DFT results

| formula | symmetry | case | experiment | theory | remark | result |
|---|---|---|---|---|---|---|
| PaVO5(120) surface | #28 | - | - | r²SCAN | may be polar | specific surface energy 0.98 J m-2 |
| BaSc2Se4 | Pnma | - | - | HSEsol | - | calculated smallest valence-to-conduction band separation at the same k-point 1.62 eV; bandgap calculated with spin–orbit coupling (SOC) 1.51 eV; ρ 5.14 g/cm³; energy above the convex hull of competing phases -44 meV atom⁻¹ |
| zinc-blende ZnSe | F-43m | (110) surface | ionisation energy = 6.82 eV ((110) face) | r2SCAN+rVV10 | - | valence band maximum below the vacuum level 5.95 eV |
| BaH2S4 | #4 | - | - | rev-vdW-DF2 | - | calculated bandgap energy 1.71 eV |